Crystal, Symmetry, Method, Remark, Calculated energy gap [eV], measured
triclinic Ag2 Cd1 Se1 Si1 Te3, "P1, triclinic", r2SCAN+rVV10, -, 1.07, -
monoclinic Cu1 Gd1 S2, "P21/c, monoclinic", HSE06 hybrid DFT, -, 2.19, -
tetragonal Ag1 Cu1 Ge1 Te4 Zn1, "I-4, tetragonal", HSE06 hybrid DFT, -, 0.36, -
orthorhombic holmium orthoferrite, -, r2SCAN meta-GGA, 4f levels left out, 1.66, "optical gap = 2.07 eV (taking the gap as direct, at room temperature, from a Tauc plot of absorbance, on a polycrystal)"
monoclinic Ca1 Cs1 O3 Tl1, "C2/c, monoclinic", r2SCAN meta-GGA, -, 1.76, -
tetragonal ordered AlSb0.5P0.5, "I-42d, tetragonal", HSE06 hybrid DFT, -, 1.79, -
tetragonal La1 N4 P1 Zn2, "I-42m, tetragonal", HSE06 hybrid DFT, -, 3.19, -
CdZn2Te3, Cc, HSE06 hybrid DFT, -, 2.01, -
24R-silicon carbide, "R3m, rhombohedral", HSE06 hybrid DFT, -, 2.60, "band gap = 2.73 eV (24R, indirect, exciton energy gap (exciton binding energy not added), low temperature, optical absorption and luminescence)"
monoclinic PdS2 (palladium disulfide), "C2/c, monoclinic", HSE06 hybrid DFT, -, 1.07, PdS2 (Pbca): band gap = 0.7 eV
orthorhombic In3 O6 V1, "Ibca, orthorhombic", r2SCAN+U, -, 1.10, -
Ag2ZnSiS4, I-42m, HSE06 hybrid DFT, -, 2.35, "Ag2ZnSiS4 (Pc): optical gap = 3.28 eV (at an unstated temperature, by diffuse reflectance spectroscopy)"
trigonal Si1 Sn1 Te3, "P-31m, trigonal", r2SCAN meta-GGA, -, 0.00, -
cubic Co1 Ga1 Mn1 V1, "F-43m, cubic", r2SCAN meta-GGA, -, 0.00, -
rhombohedral O6 V1 Y3, "R-3, rhombohedral", r2SCAN meta-GGA, -, 0.87, -
monoclinic Ge1 Mg3 N4 Sr1, "Cm, monoclinic", DD-RSH-CAM with spin-orbit coupling, -, 3.04, -